* ordered Hf0.25Zr0.75Si [Pm, no. 6]: PBEsol ΔHf -0.99 eV/atom
* zinc germanium nitride [P-6m2, no. 187]: vdW-DF (remark: without LO-TO splitting) maximum zone-center phonon frequency (no LO-TO splitting) 587 cm⁻¹ [observed: ZnGeN2 (Pna21): highest zone-centre phonon 785.9 cm⁻¹ (single crystal, polarized micro-Raman)]
* TaSi4CGe4 [Cm, no. 8]: PBEsol (remark: doubtful) mean density of states in a window of roughly ±0.2 eV centred on EF 0.394 states/eV per atom
* W2MoSi6 [Fmmm, no. 69], +1.6% [010] uniaxial strain, lateral dimensions fixed: PBE energy relative to the unstrained structure 5.273 meV atom⁻¹, uniaxial normal stress (compression negative) 7.682 GPa
* CdZnSeTe [P3m1], +0.8% uniaxial strain along [11-20]: Stillinger-Weber (force field) volume per atom 28.2 Å^3/atom
* Ti4S5TeSe2 [Cm, no. 8]: LDA (remark: doubtful: it includes the strain energy of another functional's geometry) ΔHf -1.23 eV/atom
* ordered Ga0.5Al0.5Sb [Ima2, no. 46]: MACE-MPA-0 (machine-learned potential) polycrystalline longitudinal sound velocity 4.261 km/s, speed of sound (shear waves, polycrystal) 2.333 km/s, θD from the mean sound velocity 249.6 K
* KLaSn2O6 [P4/mmm]: PBE0 computed direct band gap 3.930 eV
* K2Ni6O7 [P42/mnm, no. 136]: PBE+U ΔHf -1.17 eV/atom
* WZ gallium arsenide: GW (G0W0 from PBE) computed energy band gap 0.87 eV [observed: GaAs (cubic, F-43m): band gap 1.42 eV (direct)]
* Li2TaSbO6 [R3, no. 146]: SCAN harmonic mean of the directional hole effective masses 2.154 m_e
* CsCl-type MgPd: PBEsol ΔHf -0.70 eV/atom
* ordered Ga0.75Al0.25N [Pmc21, no. 26], -3% [100] uniaxial strain: PBE computed direct band gap 2.129 eV [observed: Ga0.75Al0.25N (alloy, P63mc): band gap 3.95 eV (film, 106 nm, 300 K, spectroscopic ellipsometry)]
* Ga3N2P [P63mc]: PBEsol lattice constant a 3.384 Å, c-axis lattice parameter 16.93 Å, ρ 5.307 g/cm3, mean NN distance 2.013 Å, shortest bond length from P to its first coordination sphere 2.226 Å, d_max from P to its first coordination shell 2.354 Å
* 4H-silicon carbide [P63mc, no. 186], ε_biax = -1.5% in the (10-10) plane: PET-MAD-S 1.6+D3(BJ) (machine-learned potential) energy relative to the unstrained structure 7.754 meV atom⁻¹, average of the two in-plane principal stresses (tension taken as positive) -8.172 GPa
* Ni4TiGeO8 [F-43m, no. 216], (111) in-plane biaxial strain of +2.25%, no out-of-plane cell relaxation: PBEsol (remark: doubtful) energy relative to the unstrained structure 13.11 meV atom⁻¹